Calculations on monoclinic MgCl₂ (anhydrous magnesium chloride) (space group C2/m) (on the lattice of CoCl2) with rVV10 yield a computed band gap of 5.39 eV. As measured, unstrained MgCl2 (R-3m) has a band gap of 9.2 eV.
Calculations on Ge3Sn (space group P2/m) with GGA-PBE yield a mean distance from the Sn site to its 4 nearest neighbours of 2.686 Å.
With GGA-PBEsol, we obtain for hexagonal NbCrN₂ (space group P6̄m2) (spins alternating (10-10) planes) a computed band gap of 0.00 eV.
Calculations on cubic NiFe₂ (space group Fd3̄m) with PW91 yield a magnetic moment of 1.72 μB/atom.
Calculations on trigonal Al₂YScO₆ (space group P3̄m1) with SevenNet-0 (machine-learned potential) yield a shear modulus (Hill average) of 85.53 GPa, a Young's modulus (Hill average) of 221.6 GPa, an elastic constant C11 of 260.2 GPa, an elastic constant C12 of 129.8 GPa, an elastic constant C13 of 140.4 GPa and an elastic constant C33 of 287.4 GPa.
With HSE06@PBE, we obtain for InAlGaN3 (space group Cm) a computed band gap of 2.27 eV.
With GGA-PBE, we obtain for B2 AlIr a mean Fermi velocity of 4.363 10⁵ m/s, a Drude plasma energy (mean over directions) of 4.367 eV and a resistivity times mean free path, ρλ (mean over directions) of 22.90 10⁻¹⁶ Ω m².
Calculations on tetragonal ordered Ge₀.₅Sn₂.₅N₄ (space group I4̄) with HSE06@PBE yield a computed band gap of 0.81 eV.
With r²SCAN, we obtain for monoclinic ordered Cd₀.₄Zn₀.₆Se₀.₄Te₀.₆ (space group Cm) a computed smallest direct gap of 1.198 eV.
With MACE-MPA-0+D3(BJ) (machine-learned potential), we obtain for monoclinic ordered Ga₀.₂₅Al₀.₇₅N (space group Pm) (+1% biaxial strain in the (010) plane) an energy relative to the unstrained cell of 2.371 meV/atom and a mean in-plane stress, positive in tension of 3.576 GPa.
Calculations on PdTaNbSe6 (space group Cm) (-1.5% biaxial strain in the (001) plane) with r²SCAN+rVV10 yield a lattice constant a of 12.43 Å, a lattice constant b of 3.331 Å, a lattice constant c of 10.49 Å, a density of 7.264 g/cm³, a mean distance to the nearest neighbour of 2.524 Å and a shortest distance from Ta to its first shell of neighbours of 2.591 Å.
Calculations on Cd2ZnTe3 (space group Cmc21) (+2% biaxial strain in the (010) plane) with SevenNet-0 (machine-learned potential) yield an energy relative to the unstrained cell of 4.332 meV/atom and a mean in-plane stress, positive in tension of 1.021 GPa.
With SevenNet-l3i5 (machine-learned potential), we obtain for Cd2Ru2O7 (space group Fd-3m) a bulk modulus of 173 GPa.
With PBE+D3(BJ), we obtain for monoclinic BiCuBr₂I₂ (space group P2/m) (at 6 GPa) a volume of 26.8 Å³/atom.
Calculations on monoclinic Ti₃SiO₈ (space group C2/m) (-2% biaxial strain in the (001) plane) with GGA-PBEsol yield an energy relative to the unstrained cell of 8.990 meV/atom and a mean in-plane stress, positive in tension of -7.178 GPa.
Calculations on h-ScN (space group P63/mmc) with RPBE (remark: without LO-TO splitting) yield a highest zone-center phonon of 487 cm-1. In the lab, ScN (Fm-3m) shows a highest zone-centre phonon of 340.7 cm⁻¹ (film, spectroscopic ellipsometry).
Calculations on TiWO5 (space group Pmn21) (+1.5% biaxial strain in the (100) plane) with GGA-PBE yield a longest distance from W to its first shell of neighbours of 2.208 Å and a strain normal to the (100) plane of -0.834 %.
With GW (G₀W₀@PBE), we obtain for TaNbO5 (space group Pm) (at 4 GPa) a computed band gap of 3.46 eV.
Calculations on cubic La2O3 (space group Ia-3) with GGA-PBE yield an electron effective mass of 0.67 m_e.
With GGA-PBEsol, we obtain for rhombohedral VAgS₃ (space group R3c) a formation energy of -0.44 eV/atom.
With GGA-PBE, we obtain for LuTl3 (space group Pm-3m) a density of 12.17 g/cm³, a mean distance to the nearest neighbour of 3.363 Å, a lattice constant a of 4.756 Å and a mean distance from the Tl site to its 12 nearest neighbours of 3.363 Å. Experimentally, it has a = 4.653 Å (diffraction).
Calculations on monoclinic AlBN₂ (space group Cm) (at 12 GPa) with rev-vdW-DF2 yield a lattice constant a of 12.62 Å, a lattice constant b of 2.687 Å, a lattice constant c of 7.227 Å, a density of 3.105 g/cm³ and a mean distance to the nearest neighbour of 1.577 Å.
Calculations on Cs2HgGeCl6 (space group Amm2) (-0.75% uniaxial strain along [001]) with GGA-PBEsol yield a lattice constant a of 10.48 Å, a lattice constant b of 7.497 Å, a lattice constant c of 7.447 Å, a density of 4.268 g/cm³, a mean distance to the nearest neighbour of 2.765 Å and a shortest distance from Cl to its first shell of neighbours of 2.397 Å.
Calculations on Fe2CoPt2 (space group I4mm) with WC (remark: doubtful: it includes the strain energy of another functional's geometry) yield a formation energy of -0.07 eV/atom.
With vdW-DF, we obtain for trigonal HfTe₂ (hafnium(IV) telluride) (space group P3̄m1) a formation energy of -0.88 eV/atom.
With r²SCAN, we obtain for tetragonal Cu₃IrNb₄ (space group P4/mmm) (on the lattice of Zr4IrCu3) a density of states within about 0.2 eV of the Fermi level of 1.002 states/eV per atom.
Calculations on B2 cobalt monoaluminide (space group Pm3̄m) (at 6 GPa) with MS2 yield a density of states within about 0.2 eV of the Fermi level of 0.300 states/eV per atom and a mean Fermi velocity of 2.819 10⁵ m/s.
With RPBE, we obtain for monoclinic ordered Li₀.₅Na₀.₅CoO₂ (space group C2/m) (remark: doubtful) a hole mass (harmonic mean over directions) of 4.667 m_e.
Calculations on monoclinic FeAu₃ (space group C2/m) with GGA-PBEsol yield a density of 16.95 g/cm³, a mean distance to the nearest neighbour of 2.742 Å, a lattice constant a of 9.328 Å, a lattice constant b of 2.815 Å, a lattice constant c of 4.913 Å and a β of the conventional cell of 100.8 °.
Calculations on orthorhombic Mo₄Nb (space group Fmmm) with GGA-PBE yield a density of 9.774 g/cm³, a mean distance to the nearest neighbour of 2.732 Å, a lattice constant a of 3.186 Å, a lattice constant b of 4.513 Å, a lattice constant c of 22.53 Å and a mean distance from the Nb site to its 8 nearest neighbours of 2.786 Å.
With LDA, we obtain for orthorhombic MnMgSeTe (space group Pmm2) (remark: not the ground state) a formation energy of -0.40 eV/atom.
Calculations on trigonal AlSbO₄ (aluminium antimonate) (space group P3₁21) (-3% biaxial strain in the (0001) plane) with GGA-PBE yield an energy relative to the unstrained cell of 4.424 meV/atom and a mean in-plane stress, positive in tension of -1.389 GPa.